HSE06 hybrid DFT run on Ruddlesden-Popper Sr₂FeO₄, uudd state finished: largest single-site spin moment (m_max) = 3.564 μB; vs experiment: Sr2FeO4 (I4/mmm): ordered moment = 3.5 μB (for Fe, the largest in a cycloid that falls to 1.9 μB, at 1.8 K, by neutron diffraction, on a powder)
HSEsol run on BiVCl6 in R-3 finished: largest single-site spin moment (m_max) = 1.877 μB
HSE06 hybrid DFT run on KNiGaF₆ in P312, spin-parallel state finished: largest single-site spin moment (m_max) = 1.788 μB
DFT (PBEsol) run on Ba₃CaCo₂O₈ in P3̄m1 (remark: not the ground state) finished: largest single-site spin moment (m_max) = 2.975 μB
DFT (PBEsol) run on Co₂Ir₃Al₄ in Pmmm, moments aligned ↑↑↓ finished: largest single-site spin moment (m_max) = 1.774 μB, average DOS within approximately ±0.4 eV of the Fermi level = 0.768 states/eV per atom, spin polarization near the Fermi level = -17.56 %
r2SCAN meta-GGA run on TaNi₃ in Pm3̄m, with the lattice vectors of TaRh₃ finished: largest single-site spin moment (m_max) = 0.218 μB
r2SCAN meta-GGA run on cuprous chromite in P6₃/mmc, (0001) biaxial strain, ε = +0.75% finished: largest single-site spin moment (m_max) = 2.750 μB; vs experiment: unstrained CuCrO2 (R-3m): ordered moment = 2.8 μB (single crystal, for Cr, 5 K, neutron diffraction)
DFT-LDA run on murdochite-type Mg₆MnO₈ finished: largest single-site spin moment (m_max) = 2.653 μB
DFT-LDA run on Sr3MgFe2O9 in P3m1 finished: largest single-site spin moment (m_max) = 2.128 μB
HSE06 hybrid DFT run on Cd₂CrAl₃O₈ in R3̄m, with the lattice vectors of Zn₂CrAl₃O₈ finished: largest single-site spin moment (m_max) = 2.865 μB
HSE06 hybrid DFT run on HMnOI in Pmc21, -2% biaxial strain in the (010) plane finished: largest single-site spin moment (m_max) = 4.575 μB
DFT (PBEsol) run on IrPt₄Ag₃ in P3m1, (0001) biaxial strain, ε = +0.5% (remark: doubtful) finished: largest single-site spin moment (m_max) = 0.140 μB
revTPSS run on CaCuO₂ in Pmmn finished: largest single-site spin moment (m_max) = 0.599 μB; vs experiment: CaCuO2 (P4/mmm): ordered moment = 0.51 μB (for Cu)
r2SCAN meta-GGA run on VAl₄ in Im3̄m finished: largest single-site spin moment (m_max) = 0.812 μB, Poisson's ratio (Hill) = 0.250, longitudinal sound velocity v_l (polycrystalline) = 7.330 km/s, polycrystalline transverse sound velocity = 4.234 km/s, Debye temperature from elastic constants = 516.7 K
HSE06 hybrid DFT run on TaMo₃O₈ in R3̄, with the lattice vectors of TaRu₃O₈ (remark: doubtful: the result may have an error that comes from the set-up or the analysis) finished: largest single-site spin moment (m_max) = 1.513 μB
DFT (PBEsol) run on ErTiSi in P4/nmm finished: largest single-site spin moment (m_max) = 2.571 μB; vs experiment: ordered moment = 8.4 μB (for Er, give or take 0.5, at 2 K, by neutron diffraction, on a powder)
HSE06 hybrid DFT run on HTT La₂NiO₄, +5.4% [100]/[001] shear strain (remark: not the ground state) finished: largest single-site spin moment (m_max) = 1.716 μB; vs experiment: unstrained La2NiO4 (phase not stated): ordered moment = 1.68 μB (for Ni, neutron diffraction)
TM run on Ti₃Se₄ in C2/m, under 2 GPa (remark: doubtful) finished: largest single-site spin moment (m_max) = 0.286 μB
HSE06 hybrid DFT run on Eu₂SnSeTe₂ in Immm finished: largest single-site spin moment (m_max) = 6.714 μB
r2SCAN meta-GGA run on vanadium(III) bromide in C2/m, ferromagnetic (100) planes stacked antiferromagnetically finished: largest single-site spin moment (m_max) = 1.872 μB
r2SCAN meta-GGA run on MgZnV₂O₆ in Amm2, moments aligned ↑↑↓ finished: largest single-site spin moment (m_max) = 1.033 μB, relative energy (FM start = 0) = 0.102 meV per V atom
MS2 run on SrCaFeN₂ in C2/m, uniaxial strain ε = -2.25% along [100] finished: largest single-site spin moment (m_max) = 2.662 μB
HSE06 hybrid DFT run on FeNiF6 in R-3, at 8 GPa (remark: doubtful: the cells may be in different spin or electronic states, so their differences needn't come from the stated change) finished: largest single-site spin moment (m_max) = 4.291 μB
HSE06 hybrid DFT run on CrGaBr2F in P4/mmm, spins alternating (100) planes finished: largest single-site spin moment (m_max) = 3.648 μB
HSE06+D3(BJ) run on UO2Br in Cmcm, +0.8% uniaxial strain along [100] finished: largest single-site spin moment (m_max) = 0.848 μB, energy relative to the unstrained structure = 1.618 meV/atom, uniaxial stress (+ tensile, − compressive) = 3.196 GPa
HSE06 hybrid DFT run on molybdenum tetrabromide in C2/m finished: largest single-site spin moment (m_max) = 0.960 μB
TPSS run on HfVF₆ in Fm3̄m finished: largest single-site spin moment (m_max) = 2.639 μB
HSE06 hybrid DFT run on neptunium monophosphide in P6₃/mmc (remark: doubtful: it relaxed to a cell whose proportions differ from the given one's by over 8%) finished: largest single-site spin moment (m_max) = 3.715 μB, ΔE relative to the B1 phase = 37.31 meV/atom; vs experiment: NpP (NaCl type, Fm-3m): ordered moment = 2.3 μB (for Np, larger of two moments in 3+3- structure)
HSE06 hybrid DFT run on MgLa₂MnO₆ in R3̄ finished: largest single-site spin moment (m_max) = 2.703 μB
r2SCAN meta-GGA run on LiCaFe2F7 in Imma finished: largest single-site spin moment (m_max) = 3.710 μB
HSE06 hybrid DFT run on beta-cobalt tetraborate, FM finished: largest single-site spin moment (m_max) = 2.744 μB
HSE06+D3(BJ) run on FeTeCl7 in P1 finished: largest single-site spin moment (m_max) = 3.994 μB